Calculated properties

When a freestanding sheet of InTeI in P21/c (2-layer-thick film) is calculated with HSE06@PBE, the ionization potential (IP) is 6.55 eV.

When a freestanding sheet of WSeS in C2/m (3-layer-thick film) is calculated with PBE0@PBE, the ionization potential (IP) is 5.52 eV.

We ran rev-vdW-DF2 on the (110) face of GaAs (16.1 Å thick film) and found that its ionization potential (IP) is 5.03 eV. When the (110) surface of GaAs (F-43m) is measured, the ionisation energy is 5.47 eV ((110) face).

When a freestanding sheet of ordered Sb2S1.5Te1.5 in Cm (2-layer-thick film) is calculated with PBE+D3(BJ) (remark: doubtful), the ionization potential (IP) is 5.65 eV.

When the (010) face of GaPN2O in Cm (13.2 Å thick film) is calculated with DFT-PBEsol, the ionization potential (IP) is 7.23 eV.

We ran vdW-DF-cx on the (110) face of zinc-blende GaN (8.0 Å thick film) and found that its ionization potential (IP) is 5.84 eV. In experiments on GaN (P63mc), the ionisation energy is 7.5 eV (p-type; sum of electron affinity and band gap).

When the (001) face of BaSiN2 in Cmce (3.8 Å thick film) is calculated with DFT-PBE, the ionization potential (IP) is 2.59 eV.

We ran DFT-PBE on the (100) face of ordered Ge0.5Si0.5O2 in Pmn21 (5.6 Å thick film) and found that its ionization potential (IP) is 7.94 eV.

We ran DFT (LDA) on the (10-10) face of ordered Sn0.5Ge0.5 in P63mc (slab thickness 3.7 Å, H-passivated) and found that its ionization potential (IP) is 4.94 eV.

We ran PW91 on the (0001) face of beta-Ge3N4 in P63/m (7.7 Å thick film) and found that its ionization potential (IP) is 5.82 eV.

We ran HSE03 on cobalt-site lithium in a sheet of CoCl2 (dopant: Li, 14.3%) and found that its ionization potential (IP) is 7.96 eV.

When the (010) face of MgSiP2 in Pna21 (12.1 Å thick film) is calculated with HSE06@PBE, the ionization potential (IP) is 6.12 eV.

When the (111) face of Ca2Si in Fm-3m (8.3 Å thick film) is calculated with r2SCAN+D3(BJ), the ionization potential (IP) is 2.89 eV.

We ran DFT-r2SCAN on the (111) face of diamond (C) (slab thickness 4.1 Å, H-passivated) and found that its ionization potential (IP) is 4.19 eV.

We ran PBE0@PBE on a freestanding sheet of InSe in R3m (3-layer-thick film) and found that its ionization potential (IP) is 6.13 eV.

We ran DFT-r2SCAN on the (100) face of Sr4CuCoN4 in C2/m (6.2 Å thick film) and found that its ionization potential (IP) is 1.92 eV.

We ran DFT-PBEsol on the (100) surface of AuPS4 in I-4 (9.8 Å film) and found that its ionization potential (IP) is 5.57 eV.

We ran DFT-PBE on the (11-20) surface of wurtzite AlN in P63mc (7.8 Å film) and found that its ionization potential (IP) is 5.65 eV. Experimentally, AlN (P63mc) has an ionisation energy of 9.5 eV (air-exposed epitaxial film, unchanged after sputter and anneal, synchrotron ARUPS).

We ran DFT (LDA) on the (100) face of Ge2Si in C2/m (slab thickness 5.9 Å, H-passivated) and found that its ionization potential (IP) is 4.57 eV.

When a slab model of the (100) surface of Ba2SnPbO6 (thickness ≈ 9 Å, Se substituted for the outermost O) is calculated with DFT-r2SCAN, the ionization potential (IP) is 6.46 eV.

When the (11-20) face of Li2HfF6 in P-31m (5.0 Å thick film) is calculated with HSE06@PBE, the ionization potential (IP) is 10.34 eV.

When the (010) surface of Y2Sc3N5 in Immm (7.0 Å film) is calculated with DFT-r2SCAN, the ionization potential (IP) is 3.42 eV.

When a freestanding sheet of ordered InSe0.5S0.5 in P3m1 (4-layer-thick film) is calculated with PBE+D3 (remark: doubtful), the ionization potential (IP) is 5.84 eV.

When a sheet of Ge3H (with Br for the outermost H) is calculated with DFT-HSE06, the ionization potential (IP) is 5.88 eV.

We ran DFT-r2SCAN on the (001) face of Ruddlesden-Popper Sr2MnO4 (12.5 Å thick film) (remark: not the ground state) and found that its ionization potential (IP) is 3.82 eV.

When the (001) face of tetragonal MgF2 (7.6 Å thick film) is calculated with rVV10, the ionization potential (IP) is 7.90 eV.

We ran DFT-PBE on the (11-20) face of 2H-AuAlO2 in P63/mmc (7.3 Å thick film) and found that its ionization potential (IP) is 4.79 eV.

When a freestanding sheet of ScGe2SbSe5 in P3m1 (1 monolayer) is calculated with DFT-HSE06 (remark: doubtful), the ionization potential (IP) is 6.39 eV.

We ran DFT-PBE on a slab model of the (110) surface of InAs (thickness ≈ 9 Å, Sb substituted for the outermost As) and found that its ionization potential (IP) is 4.43 eV.

We ran vdW-DF-cx on a freestanding sheet of ordered W0.5Mo0.5Te2 in Cm (1 monolayer) and found that its ionization potential (IP) is 4.84 eV.

When the (11-20) face of GaAlInP3 in P3m1 (5.9 Å thick film) is calculated with PBEsol+D3(BJ), the ionization potential (IP) is 5.46 eV.

When a freestanding sheet of ZrSn2Se6 in C2/m (2-layer-thick film) is calculated with DFT (LDA), the ionization potential (IP) is 5.91 eV.